Calculated properties

DFT-PBEsol predicts that Fe<sub>9</sub>Ge (C2/m) has a DOS near E<sub>F</sub> (about ±0.2 eV) of 0.917 states/eV per atom, a spin polarization near the Fermi level of -0.04 %, a G<sub>Hill</sub> of 90.88 GPa, a Young's modulus (Voigt–Reuss–Hill average) of 234.7 GPa, a maximum site-projected spin moment of 2.344 μB and a polycrystalline Poisson's ratio ν (Hill average) of 0.291.
PET-OMAD-S (machine-learned potential) predicts that Tl<sub>3</sub>BiSe<sub>3</sub> (R3m) has a G<sub>Hill</sub> of 8.68 GPa, a Young's modulus (Voigt–Reuss–Hill average) of 23.10 GPa, an elastic stiffness coefficient c<sub>11</sub> of 38.96 GPa, an elastic stiffness coefficient c<sub>12</sub> of 14.35 GPa, an elastic stiffness coefficient c<sub>13</sub> of 18.54 GPa and an elastic stiffness coefficient c<sub>33</sub> of 26.53 GPa.
PBEsol+DMFT predicts that W2Co6Al3Cu (I4mm) has a max. long-lived d moment (PM state) of 0.203 μB, a largest instantaneous d-shell magnetic moment of 1.445 μB and a quasi-particle mass in units of the bare band mass of 1.375.
DFT-PBEsol predicts that RbMg<sub>4</sub>SbBi<sub>2</sub> (P4/mmm) (on the lattice of CsMg4SbBi2) (remark: doubtful) has an ε<sub>s</sub> of 18.7.
HSE06+BSE gives cubic perovskite SrSiO<sub>3</sub> (+3% uniaxial strain along [110]) a BSE refractive index at 589 nm of 2.003. In experiments on unstrained SrSiO3 (monoclinic), the refractive index is 1.599 (at 589 nm, smaller of two listed indices).
MACE-MPA-0 (machine-learned potential) predicts that B2 CoFe (-1.2% biaxial strain in the (110) plane) has a V/N of 11.5 A^3/atom. In the lab, unstrained CoFe (Pm-3m) shows a volume of 11.66 Å³/atom (diffraction).
TM predicts that C<sub>2</sub>GeSi<sub>2</sub> (R-3m) has a computed E<sub>gap</sub> of 0.00 eV.
DFT-HSE06 gives K<sub>6</sub>OTe<sub>2</sub> (Fm-3m) an average electron effective mass of 0.31 m₀.
DFT-PBEsol predicts that In<sub>2</sub>AlGaSe<sub>4</sub> (P1) has a polycrystalline P-wave velocity of 2.671 km/s, an aggregate shear-wave velocity V<sub>S</sub> of 1.450 km/s and an elastic Debye temperature θ<sub>D</sub> of 163.1 K.
DFT-r2SCAN gives NbCo2Cu (Fm-3m) (on the lattice of NbCo2Al) an average nearest-neighbor distance ⟨d<sub>NN</sub>⟩ of 2.570 Å and a Cu-site bond length averaged over the 8 nearest neighbours of 2.570 Å.
DFT-PBEsol gives MnAlSi (Pnma) a compression modulus of 186 GPa.
PET-MAD-S 1.6 (machine-learned potential) gives K<sub>5</sub>H<sub>4</sub>F (C2/m) a G<sub>Hill</sub> of 13.22 GPa, a Young's modulus (Voigt–Reuss–Hill average) of 31.65 GPa, a polycrystalline Poisson's ratio ν (Hill average) of 0.197, a polycrystalline P-wave velocity of 4.544 km/s, an aggregate shear-wave velocity V<sub>S</sub> of 2.792 km/s and an elastic Debye temperature θ<sub>D</sub> of 330.5 K.